DFT results

hybrid DFT (HSE06) gives a Si_{Ga} center (next to 2 Ga, 6 Zn and 4 Zr) in Zr2Zn3Ga3 (Pmmm, No. 47) (1 in every 12 substituted) an average DOS within approximately ±0.4 eV of the Fermi level of 0.222 states/eV per atom.
Experiment gives LiSrBO3 (P21/c) a = 6.476, b = 6.684 Å (diffraction, on the paper's own axes). DFT (r2SCAN) predicts that LiSrBO3 (P2_1/c, No. 14) has an a-axis lattice constant of 6.476 angstrom, a length of lattice vector b of 6.701 angstrom, a c-axis length of 7.679 angstrom and a ∠(a, c) of the conventional cell of 122.6 °.
r²SCAN+SOC gives the (110) surface of ScHfZn2 (P4/mmm) (6.9 Å film) (remark: doubtful: it includes the strain energy of another functional's geometry) a surface formation energy of 1.64 J/m2.
SevenNet-0 (machine-learned potential) gives a P_{O} center (site 3 of 3) in Ba3La4O9 (R3, No. 146) (1 in every 18 substituted) a substitution energy of 4.83 eV.
HSEsol predicts that ZrNb2C2 (Immm, No. 71) has an average DOS within approximately ±0.2 eV of the Fermi level of 0.248 states/eV per atom.
N12 predicts that AgBiOSe (P4/nmm, No. 129) (remark: doubtful: it includes the strain energy of another functional's geometry) has a formation energy from the elements of -0.65 eV atom⁻¹.
DFT (r2SCAN) gives TiSi (Cmcm, No. 63) an average DOS within approximately ±0.2 eV of the Fermi level of 0.353 states/eV per atom and a Fermi-surface average of v_F of 3.419 10⁵ m/s.
DFT (PBEsol) predicts that a neutral Te vacancy (site 3 of 3) in Cu2GeTe3 (Cc) (36-atom cell, from the pure elements) has a formation energy E_f of 1.66 eV.